{"compound": "Cu5GaO4", "space_group": "P1, #1", "method": "DFT-r2SCAN", "atomic volume [Å3/atom]": 11.0}
{"compound": "Ti3CrCo4GeSi3", "space_group": "Pm, #6", "method": "DFT-r2SCAN", "atomic volume [Å3/atom]": 12.8}
{"compound": "Cm2Zr2O7", "space_group": "Fd-3m", "method": "DFT-r2SCAN", "atomic volume [Å3/atom]": 13.8}
{"compound": "TaMnSi2", "space_group": "Pbam, #55", "method": "DFT-r2SCAN", "atomic volume [Å3/atom]": 13.3}
{"compound": "Ti2Ni3As4", "space_group": "C2/m, #12", "method": "r²SCAN+rVV10", "atomic volume [Å3/atom]": 15.2}
{"compound": "Fe3SiO6F", "space_group": "P1, #1", "method": "r²SCAN+U", "atomic volume [Å3/atom]": 11.4}
{"compound": "Sc2ZrO5", "space_group": "P-1, #2", "system": "spin polarization neglected", "method": "DFT-r2SCAN", "atomic volume [Å3/atom]": 12.4}
{"compound": "Li3Al2H4", "space_group": "R-3m", "system": "no spin", "method": "r²SCAN+rVV10", "atomic volume [Å3/atom]": 9.6}
{"compound": "Cs3NaGa4Te6", "space_group": "C2/m", "method": "r²SCANh", "atomic volume [Å3/atom]": 36.5}
{"compound": "Ti4V7Al", "space_group": "P-3m1, #164", "method": "DFT-r2SCAN", "atomic volume [Å3/atom]": 15.6}
{"compound": "YCr2Mo5O12", "space_group": "R3, #146", "method": "r²SCAN+U", "atomic volume [Å3/atom]": 11.7}
{"compound": "TiNb2O4", "space_group": "P1, #1", "method": "r²SCAN+U", "atomic volume [Å3/atom]": 13.0}
{"compound": "YN", "space_group": "P63/mmc", "method": "DFT-r2SCAN", "atomic volume [Å3/atom]": 17.1, "lab value": "YN (Fm-3m): volume 14.65 Å³/atom (diffraction)"}
{"compound": "CaNiMoO6", "space_group": "P312", "method": "r²SCAN+U", "atomic volume [Å3/atom]": 12.0}
{"compound": "SrAu4S3", "space_group": "P-1, #2", "method": "DFT-r2SCAN", "atomic volume [Å3/atom]": 24.0}
{"compound": "Na2La2TiV3O12", "space_group": "R32", "method": "DFT-r2SCAN", "atomic volume [Å3/atom]": 11.1}
{"compound": "Rh5AuC4", "space_group": "R-3m, #166", "method": "DFT-r2SCAN", "atomic volume [Å3/atom]": 12.1}
{"compound": "CaIrO3F", "space_group": "Pc, #7", "method": "DFT-r2SCAN", "atomic volume [Å3/atom]": 13.0}
{"compound": "ordered Sc0.75Al0.25N", "space_group": "Pmn2_1, #31", "method": "DFT-r2SCAN", "atomic volume [Å3/atom]": 11.2}
{"compound": "BaO", "space_group": "R-3, #148", "method": "DFT-r2SCAN", "atomic volume [Å3/atom]": 29.6}
{"compound": "SrMo2O4", "space_group": "P2_1/m, #11", "method": "DFT-r2SCAN", "atomic volume [Å3/atom]": 15.3}
{"compound": "Co8Ni5", "space_group": "R-3m, #166", "method": "DFT-r2SCAN", "atomic volume [Å3/atom]": 10.9}
{"compound": "CoPd11Tl4H4", "space_group": "I4/mmm, #139", "system": "spin polarization neglected", "method": "DFT-r2SCAN", "atomic volume [Å3/atom]": 13.5}
{"compound": "AlSnF7", "space_group": "P3_121, #152", "method": "DFT-r2SCAN", "atomic volume [Å3/atom]": 13.7}